Calculated properties

CdK4P2 in R-3m, #166 by LDA => lowest optical phonon at the zone centre (negative if imaginary) 52.17 cm⁻¹
rock-salt lithium chloride in Fm-3m, #225, external pressure of 4.5 GPa by CHGNet 0.3.0 (machine-learned potential) => volume 15.5 Å³ per atom; vs experiment: LiCl (Fm-3m) at ambient pressure: volume = 17.00 Å³/atom (diffraction)
delta′-niobium mononitride in P6_3/mmc, #194, biaxially strained by -3% in the (11-20) plane by r2SCAN (remark: doubtful: it includes the strain energy of another functional's geometry) => energy relative to the unstrained cell 65.95 meV/atom
Sc2AlN3 in P-3m1, +3% uniaxial strain along [1-100] by PBEsol => lowest optical phonon at the zone centre (negative if imaginary) 175.1 cm⁻¹
cesium fluorosilicate in Fm-3m, #225, external pressure of 5 GPa by CHGNet 0.3.0 (machine-learned potential) => volume 17.0 Å³ per atom; vs experiment: Cs2SiF6 (Fm-3m) at ambient pressure: volume = 19.52 Å³/atom (diffraction)
AlBNP in P3m1, #156 by PET-OMat-S (machine-learned potential) => lowest optical phonon at the zone centre (negative if imaginary) 170.9 cm⁻¹
Ca3SiGe5 in R3 by PBE => volume 23.4 Å³ per atom
AgLi5Cl6 in C2/m, #12 by PET-OMAD-S+D3(BJ) (machine-learned potential) => lowest optical phonon at the zone centre (negative if imaginary) 57.49 cm⁻¹
CuLiH2 in R-3m, #166, initialized in the R-3m phase by MACE-MPA-0 (machine-learned potential) => energy relative to the P4/mmm structure 1.78 meV/atom
Sn2S3Se in P3m1 by PBE+D3(BJ) => density 4.908 g/cm³, mean distance to the nearest neighbour 2.612 Å, lattice constant a 3.711 Å, lattice constant c 11.71 Å, mean distance from the Sn site to its 6 nearest neighbours 2.620 Å
Na2CO3 in C2/m, -0.75% biaxial strain in the (001) plane by r2SCAN => volume 11.1 Å³ per atom; vs experiment: unstrained Na2CO3 (C2/m): volume = 11.56 Å³/atom (295 K, diffraction)
NbTaK2O6 in Fm-3m, #225, external pressure of 7.5 GPa by PBEsol => mean electronic relative permittivity 5.786, long-wavelength refractive index (mean over directions) 2.405, birefringence (extraordinary less ordinary index) 0.000; vs experiment: KTa0.5Nb0.5O3 (alloy): refractive index = 2.275 (film, at 488 nm)
PbGeSiO6 in P2, #3 by SevenNet-l3i5 (machine-learned potential) => volume 18.3 Å³ per atom
cadmium telluride in Fm-3m, #225, at the lattice parameters of MnTe by rSCAN => density of states within about 0.2 eV of the Fermi level 0.338 states/eV per atom, mean Fermi velocity 5.652 10⁵ m/s
SiO2 in C2221 by HSE06@PBE => calculated band gap 7.52 eV; vs experiment: SiO2 (phase not stated): band gap = 9.1 eV (298 K)
Ti3NbSi4 in Pmmm, #47, biaxially strained by -0.75% in the (100) plane by PBE => lattice constant a 3.610 Å, lattice constant b 4.372 Å, lattice constant c 7.525 Å, density 4.877 g/cm³, mean distance to the nearest neighbour 2.599 Å, shortest distance from Si to its first shell of neighbours 2.580 Å
rutile TiO2 in P42/mnm, +1.5% biaxial strain in the (001) plane by r2SCAN => lowest optical phonon at the zone centre (negative if imaginary) 76.49 cm⁻¹
AlGa2As3 in P3m1, #156, biaxially strained by +1.2% in the (0001) plane by GFN1-xTB (tight binding) => energy relative to the unstrained cell 2.687 meV/atom, mean in-plane stress, positive in tension 1.499 GPa
W2NbTaAs8 in Cm, #8, biaxially strained by -2% in the (100) plane by r2SCAN => lattice constant a 13.76 Å, lattice constant b 3.321 Å, lattice constant c 9.042 Å, density 10.04 g/cm³, mean distance to the nearest neighbour 2.544 Å, shortest distance from As to its first shell of neighbours 2.408 Å
Ni3Pd in P4/mmm, #123, -2.4% uniaxial strain parallel to [110] by AM05 => magnetic moment 0.56 μB per atom; vs experiment: unstrained Ni0.75Pd0.25 (alloy, Fm-3m): saturation moment per atom = 0.59 μB
Sn2ZrPb3O9 in Cmmm, #65 by LDA (remark: doubtful: it includes the strain energy of another functional's geometry) => formation energy -2.01 eV per atom
GaAlNAs in P3m1 by PBE => density 4.503 g/cm³, mean distance to the nearest neighbour 2.078 Å, lattice constant a 3.619 Å, lattice constant c 6.034 Å, mean distance from the As site to its 4 nearest neighbours 2.398 Å
TiHfSrBaO6 in Pmm2, #25, biaxially strained by -4.5% in the (001) plane by PET-MAD-S 1.6 (machine-learned potential) => volume 13.2 Å³ per atom
Sn in Fm-3m by PBEsol => density of states within about 0.2 eV of the Fermi level 0.527 states/eV per atom, mean Fermi velocity 15.14 10⁵ m/s
MnRbTe2 in I-4m2, #119, biaxially strained by +1.5% in the (001) plane by LDA => calculated band gap 0.00 eV
defect chalcopyrite CdGa2Te4 in I-4, +1% biaxial strain in the (100) plane by HSE06@PBE => calculated smallest direct gap 1.784 eV
Ge2TeSe in R3m, #160, biaxially strained by -1% in the (0001) plane by PBEsol => volume 23.8 Å³ per atom
HfSeTe, sheet, +0.75% biaxial strain in its plane by RPBE => electron affinity 4.59 eV
FePd in P-6m2, #187 by PBEsol => Drude plasma energy (along c) 5.093 eV, resistivity times mean free path, ρλ (mean over directions) 8.264 10⁻¹⁶ Ω m², resistivity times mean free path, ρλ (in the basal plane) 7.090 10⁻¹⁶ Ω m², resistivity times mean free path, ρλ (along c) 12.35 10⁻¹⁶ Ω m², shear modulus (Hill average) 73.62 GPa, Young's modulus (Hill average) 195.9 GPa
Na6MnCl8 in Fm-3m, +1.5% uniaxial strain along [110] by PBEsol => largest spin moment on one atom 4.337 μB, energy relative to the unstrained cell 0.484 meV/atom, uniaxial stress, positive in tension 0.445 GPa
cubic SrTiO3 in Pm-3m, -0.75% biaxial strain in the (001) plane by PET-MAD-S 1.6 (machine-learned potential) => energy relative to the unstrained cell 1.613 meV/atom, mean in-plane stress, positive in tension -2.911 GPa
W2Se3Te in P3m1, #156, P3m1 ordered phase, 24% dissimilar pairs by LDA (remark: doubtful: it includes the strain energy of another functional's geometry) => energy relative to the P3m1 order with 6% unlike pairs -0.016 meV/atom